Calculations on hexagonal antiperovskite Ba3SbN (P63/mmc) with HSE06 yield a calculated bandgap energy of 1.48 eV.
With r²SCAN+U, we obtain for La₃LuCu₂₈O₄₈ (Fm3̄, #202) a ρ_calc of 6.75 g/cm3 and an energy relative to the most stable decomposition products of 92 meV/atom.
With HSE06, we obtain for RbBC₄N₄ (I4₁/a, #88) a calculated bandgap energy of 7.75 eV.
With r²SCAN+rVV10, we obtain for NdZnPO (R-3m) a compression modulus of 108 GPa.
With r2SCAN, we obtain for Ca₅Nb₄O₁₅ (P3̄c1, #165) a ρ_calc of 4.53 g/cm3, an energy relative to the most stable decomposition products of 5 meV/atom and an E_coh per atom of 6.49 eV atom⁻¹.
Calculations on TiWB (Cmcm) with r2SCAN yield an average volume per atom of 12.3 Å³ per atom.
Calculations on BaMgTe₂O₇ (Ama2, #40) with r²SCAN+rVV10 yield a magnetic moment per atom of 0.00 μ_B/atom.
With r2SCAN, we obtain for PdCu₃Ga₈ (P4/mmm, #123) a shear modulus G of 41 GPa and an E of 109 GPa.
Calculations on Sb(BF₄)F₄ (Cmcm, #63) with r2SCAN yield a compression modulus of 8 GPa.
Calculations on CaPdIn₄ (Cmcm, #63) with r²SCAN+rVV10 yield an E_f of -0.53 eV atom⁻¹.
With r2SCAN, we obtain for the (1 0 2) facet of TaMo₂ (I4/mmm, #139) a WF of 4.30 eV.
With r2SCAN, we obtain for Ca₂₄Ru₅WO₃₆ (P1̄, #2) an average volume per atom of 12.8 Å³ per atom.
With r2SCAN, we obtain for WBe₄Cd₃Sn₈P₁₆ (I4̄, #82) a magnetic moment per atom of 0.00 μ_B/atom.
Calculations on Cu₂InBSe₄ (I4̄, #82) with r²SCANh yield a calculated bandgap energy of 1.66 eV.
Calculations on the (211) surface of Sr3Ta4O12 (Im-3m) with r2SCAN yield a WF of 2.81 eV.
With r²SCAN+D4, we obtain for Po2TeSe6 (C2/m) an average volume per atom of 29.5 Å³ per atom.
Calculations on CsMgTl11 (C2/m) with r²SCAN+rVV10 yield a calculated bandgap energy of 0.00 eV.
With r2SCAN, we obtain for Zr₁₆Mo₄C₁₉O (R3m, #160) (no spin) an average volume per atom of 12.5 Å³ per atom.
With r2SCAN, we obtain for Ta₃O₂ (Aem2, #39) a ρ_calc of 13.44 g/cm3, an energy relative to the most stable decomposition products of 84 meV/atom, an E_coh per atom of 7.53 eV atom⁻¹ and a N(EF) of 0.05 per eV per atom.
Calculations on Sr₃Mg₈V(PO₄)₈ (P3̄, #147) with PBE0 yield a calculated bandgap energy of 4.03 eV.
With r2SCAN, we obtain for ScInO₃ (R3̄, #148) a magnetic moment per atom of 0.00 μ_B/atom.
Calculations on Cs₂MgFe(CN)₆ (Fm3̄m, #225) with r²SCAN+rVV10 yield an effective hole mass mh* along the direction of smallest mass of 3.11 m_e, a largest principal effective mass of holes of 3.11 m_e, an abs(Ev↑ − Ev↓) of 0.00 eV and an energy separation to the next band at the valence band maximum of 0.00 eV.
With HSE06, we obtain for CdSnO3 (Pnma) a calculated bandgap energy of 2.57 eV. Experimentally, it has a band gap of 3.0 eV (powder).
With r2SCAN, we obtain for the (1 5 1) facet of USn₂ (Cmmm, #65) a surface energy of 0.99 J m-2.